At the PBEsol level, Ga3P2As in Imm2 (remark: doubtful) shows a static permittivity of 14. According to PBEsol+D3(BJ)-ATM, rock-salt MgS in Fm-3m (at 5 GPa) has a static permittivity of 12. Measurements on MgS (rock salt, Fm-3m) at ambient pressure find a static permittivity of 11. According to PBE, RbI (rubidium iodide) in P6₃/mmc (at 1 GPa, starting from the wurtzite structure) has a static permittivity of 4. Experimentally, RbI (Fm-3m) at ambient pressure has a static permittivity of 4.94 (298 K, at 5 kHz). At the r2SCAN level, 4H-carborundum in P6₃mc shows a static permittivity of 10. As measured, it has a static permittivity of 10.2 (4H). According to PBEsol, AlGa₂N₄Sc in P4̄2m (at 12 GPa) has a static permittivity of 10. At the PBEsol level, zinc-blende SnC in F-43m (remark: doubtful) shows a static permittivity of 14. At the PBE level, GaP (gallium(III) phosphide) (+2.4% biaxial strain in (001), no Poisson relaxation) (remark: doubtful) shows a static permittivity of 14. When unstrained GaP (cubic, F-43m) is measured, the static permittivity is 11.1. At the PBE level, B₂Na₄O₅ in C2/c ((100)-plane biaxial strain: +2%) shows a static permittivity of 8. According to PBE, CaO₂Sn in R3m has a static permittivity of 16. According to PBEsol, SSeZn₂ in P3m1 (+2% strain along the [112̄0] axis, no transverse cell relaxation) has a static permittivity of 10. At the PBEsol level, InN₂Sc in Cm shows a static permittivity of 13. At the PBEsol level, Al₃GaN₄ in P4̄3m ((001)-plane biaxial strain: -3%) shows a static permittivity of 9. According to PBEsol, CdInGaS4 in P222 has a static permittivity of 10. According to PBE, LiI in P63mc (-1.2% biaxial strain in the (0001) plane) has a static permittivity of 5. Experiment gives unstrained LiI (Fm-3m) a static permittivity of 16.85. At the r2SCAN level, matlockite (ClFPb) ((100)-plane biaxial strain: -3%) shows a static permittivity of 37. At the PBEsol level, InGaAl2N4 in I-4 (at 5 GPa) shows a static permittivity of 10. At the RPBE+D4 level, zinc-blende AlAs in F-43m shows a static permittivity of 11. When it is measured, the static permittivity is 10.1 (zincblende, 298 K). According to PBEsol, C₃Si in P4̄m2 (+4.5% biaxial strain in (001), no Poisson relaxation) has a static permittivity of 9. According to PBEsol, Mg3CdO4 in Pm-3m (+2% biaxial strain in the (001) plane) has a static permittivity of 25. At the r2SCAN level, α-PbO2-type stannic oxide in Pbcn shows a static permittivity of 12. Experiment gives SnO2 (cassiterite, P42/mnm) a static permittivity of 14 (natural mineral, dielectric-liquid separation method). According to PBEsol, HfSiC2 in P63mc (+0.5% biaxial strain in the (10-10) plane) (remark: doubtful) has a static permittivity of 19. According to LDA, GaAlP2 in P-4m2 has a static permittivity of 11. At the PBEsol level, S₂Se₂TeZn₅ in I4̄m2 (remark: doubtful) shows a static permittivity of 10. At the LDA level, HfO2 in P42/nmc shows a static permittivity of 56. In experiments on HfO2 (phase not stated), the static permittivity is 21 (approximate value). According to PBE, ZnTe (zinc telluride) ((001)-plane biaxial strain: +0.5%) (remark: doubtful) has a static permittivity of 12. When unstrained ZnTe (zincblende, F-43m) is measured, the static permittivity is 10.1 (single crystal, clamped). At the PBE level, Y2InN3 in P-3m1 (remark: doubtful) shows a static permittivity of 47. At the PBE level, SiC7 in P-43m shows a static permittivity of 7. At the PBEsol level, SrHfO₃ (strontium hafnium oxide) in Imma shows a static permittivity of 32. Experimentally, SrHfO3 (Pnma) has a static permittivity of 31 (ceramic, at 1 MHz). According to PBE, chalcopyrite magnesium silicon nitride in I4̄2d (at 2.5 GPa) has a static permittivity of 9. When MgSiN2 (Pna21) at ambient pressure is measured, the static permittivity is 10 (powder). At the PBE level, YLuO3 in P3m1 (+2.4% biaxial strain in the (0001) plane) shows a static permittivity of 24. According to PBEsol, GaInO₃ in R3c has a static permittivity of 15. At the PBEsol level, spinel Y2CdS4 in Fd-3m (+1% biaxial strain in the (001) plane) (remark: doubtful) shows a static permittivity of 15.